monoclinic lanthanum copper sulfide (La<sub>2</sub>CuS<sub>4</sub>) (P2<sub>1</sub>/c) was studied in HSE06, where its theoretical band-gap energy equals 2.47 eV.

Within HSE06, orthorhombic Li<sub>2</sub>S<sub>2</sub>O<sub>7</sub> (Pnma) is found to have a theoretical band-gap energy of 7.86 eV.

tetragonal tribarium silicate (I4/mcm) was studied in HSE06, where its theoretical band-gap energy equals 5.04 eV.

orthorhombic copper scandium selenide (CuScSe<sub>2</sub>) (Pnma) was studied in HSE06, where its theoretical band-gap energy equals 1.74 eV.

Within r²SCAN, orthorhombic samarium iron germanide (Sm<sub>2</sub>FeGe<sub>4</sub>) (Amm2) (remark: 4f levels left out) is found to have a theoretical band-gap energy of 0.00 eV.

ZnAlSbTe (R3m) was studied in DD-RSH-CAM with spin-orbit coupling, where its theoretical band-gap energy equals 2.05 eV.

monoclinic cesium cobalt fluoride (Cs<sub>3</sub>Co<sub>2</sub>F<sub>9</sub>) (C2/c) was studied in HSE06, where its theoretical band-gap energy equals 4.11 eV.

Within HSE06, tetragonal zinc beryllium telluride (ZnBeTe<sub>2</sub>) (I-42d) is found to have a theoretical band-gap energy of 2.81 eV.

Within HSE06, AgTaF6 (P42/mcm) is found to have a theoretical band-gap energy of 5.45 eV.

Within HSE06, BaMn2Ru4O11 (P63mc) is found to have a theoretical band-gap energy of 0.37 eV.

Within HSE06, monoclinic lithium permanganate (P2<sub>1</sub>/c) is found to have a theoretical band-gap energy of 2.75 eV.

2H-MoS2 (P63/mmc) was studied in HSE06, where its theoretical band-gap energy equals 1.47 eV.

Cd4Te2SeS (I-4) was studied in HSE06, where its theoretical band-gap energy equals 1.50 eV.

Within HSE06, triclinic rubidium sodium aluminum oxide (Rb<sub>2</sub>NaAlO<sub>3</sub>) (P-1) is found to have a theoretical band-gap energy of 4.35 eV.

Within r²SCAN, monoclinic thallium strontium fluoride (TlSrF<sub>5</sub>) (C2/c) is found to have a theoretical band-gap energy of 3.56 eV.

Within GW (G0W0@HSE06), rhombohedral ZnInAsS (R3m) is found to have a theoretical band-gap energy of 1.35 eV.

tetragonal Ga<sub>2</sub>SbAs (I-42d) was studied in r²SCAN, where its theoretical band-gap energy equals 0.60 eV. When GaAs0.5Sb0.5 (alloy, F-43m) is measured, the band gap is 0.81 eV.

monoclinic Zn<sub>2</sub>Si<sub>2</sub>As<sub>3</sub>P (C2) was studied in HSE06, where its theoretical band-gap energy equals 1.78 eV.

K2TeBr4 (I4/mmm) was studied in HSE06, where its theoretical band-gap energy equals 2.57 eV.

Within an optimally tuned hybrid with spin-orbit coupling, trigonal strontium zinc nitride (SrZn<sub>2</sub>N<sub>2</sub>) (P-3m1) is found to have a theoretical band-gap energy of 1.57 eV. When it is measured, the band gap is 1.6 eV (powder).

orthorhombic CsNa<sub>3</sub>P<sub>4</sub>O<sub>12</sub>·4H<sub>2</sub>O (Imm2) was studied in HSE06, where its theoretical band-gap energy equals 7.13 eV.

orthorhombic calcium metastannate (Pnma) (start: r²SCAN) was studied in GW (G0W0@r2SCAN), where its theoretical band-gap energy equals 4.77 eV. In the lab, it shows a band gap of 4.4 eV (powder, diffuse reflectance).

Within HSE06, rhombohedral silver nickel cobalt oxide (AgNiCo<sub>3</sub>O<sub>8</sub>) (R-3m) is found to have a theoretical band-gap energy of 1.59 eV.

LaAu3In4 (P4/mmm) was studied in r²SCAN, where its theoretical band-gap energy equals 0.00 eV.